Simulation summary

Crystal	Space group	System	Functional	Remark	Result	lab value
Ni2SiO4 spinel	-	-	PBEsol+U+SOC	-	max. atomic spin moment m_s 1.782 μB; maximum absolute local orbital moment 0.198 μB	Ni2SiO4 (Pnma): ordered moment = 2.08 μB (for Ni, the larger of two sites' moments, at 2 K, by neutron diffraction, on a powder)
Ag2 Hg1 Se4 Si1	Pmn21	-	SevenNet-0 (machine-learned potential)	-	average volume per atom 26.9 Å³ per atom	-
Ag12 Cu1 In3	P4/mmm	-	r²SCAN	-	average volume per atom 17.8 Å³ per atom	-
ScAgCr2O8	I-4m2	at 8 GPa	GGA-PBEsol	-	average volume per atom 11.5 Å³ per atom	-
Nb1 S8 Sn1 Ti2	P2/m	-	r²SCAN+D3(BJ)	-	bulk modulus B 42 GPa	-
N5 Ni1 Zr4	I4/m	-	r²SCAN	-	theoretical density 7.030 g cm⁻³; nearest-neighbor distance averaged over all atoms 2.241 Å; unit cell dimension a 7.168 Å; lattice parameter c 4.538 Å; ⟨d⟩ from the Ni site to its 6 NNs 2.269 Å	-
Cd2 P2 Ra1	P-3m1	-	TM	-	average volume per atom 26.0 Å³ per atom	-
Hf1 Ni2 Si2 Ti1	Amm2	+3% biaxial strain in the (001) plane, other dimensions held	MGGAC	-	calculated energy band gap 0.00 eV	-
CaMoS4	I41/a	-	PET-MAD-S 1.6 (machine-learned potential)	-	lowest zone-centre optic mode frequency (negative when imaginary) 57.95 cm⁻¹	-
Ir1 Mn1	P4/mmm	+0.5% biaxial strain in the (001) plane	HSE	-	calculated energy band gap 0.00 eV	-
WTiSSe3	C2/m	at 2 GPa	r²SCAN+D3(BJ)	-	average DOS within approximately ±0.4 eV of the Fermi level 0.497 states/eV per atom	-
Cd4 Se7 Te1 Zn4	P3m1	+2.25% shear strain between [11-20] and [0001]	HSE	-	nearest-neighbor distance averaged over all atoms 2.545 Å; shortest Zn–neighbor distance in the first coordination shell 2.467 Å; maximum first-shell Zn–neighbour separation r_max 2.547 Å	-
Ce1 Cu2 Sn2	I4/mmm	-	MS1	-	total magnetic moment per atom 0.20 μB/atom	-
Co4 Ga3 Mn1	Pmmm	+1.6% biaxial strain in the (100) plane	GGA-PBEsol	-	average volume per atom 11.7 Å³ per atom	-
Ti3PbO	Pm-3m	-	SevenNet-0 (machine-learned potential)	without LO-TO splitting	top zone-centre optical mode 370 cm⁻¹	-
RaIrNiSe6	P312	on the lattice of RaIrPtSe6	rMS-RPBEl	-	average DOS within approximately ±0.2 eV of the Fermi level 0.447 states/eV per atom	-
Mn3 Pb1	P63/mmc	at 2 GPa	r²SCAN	-	average DOS within approximately ±0.2 eV of the Fermi level 0.725 states/eV per atom; degree of spin polarisation around E_F -55.89 %; Voigt–Reuss–Hill shear modulus 43.17 GPa; Young's modulus (Voigt–Reuss–Hill average) 105.5 GPa; second-order elastic constant C11 105.8 GPa; second-order elastic constant C12 30.82 GPa	-
Cr1 P1 Pt5	P4/mmm	spins alternating (100) planes	r²SCAN	-	calculated energy band gap 0.00 eV	-
Lu6 O12 Ta1	R-3	-3% biaxial strain in the (0001) plane	r²SCAN	-	(0001) out-of-plane strain 2.221 %	-
Co1 Mo2	I4/mcm	-	r²SCAN	-	unit cell dimension a 5.903 Å; lattice parameter c 4.762 Å; theoretical density 10.04 g cm⁻³; nearest-neighbor distance averaged over all atoms 2.478 Å; shortest Mo–neighbor distance in the first coordination shell 2.527 Å; maximum first-shell Mo–neighbour separation r_max 3.152 Å	-
Bi1 Cs1 K1 La1 S4	P2/m	-	r²SCAN	doubtful	harmonic mean of the directional hole effective masses 0.915 m_e	-
S4 Se6 Sn4 Ti1	P3m1	-	r²SCAN+D3(BJ)	-	harmonic mean of the directional hole effective masses 1.337 m_e	-
Ba1 Cd4 Ge1 Si2	P4/mmm	-	BEEF-vdW	-	average DOS within approximately ±0.2 eV of the Fermi level 0.279 states/eV per atom	-
C5 Nb1 Zr5	C2/m	-	PET-OMAD-S (machine-learned potential)	-	lowest zone-centre optic mode frequency (negative when imaginary) 157.9 cm⁻¹	-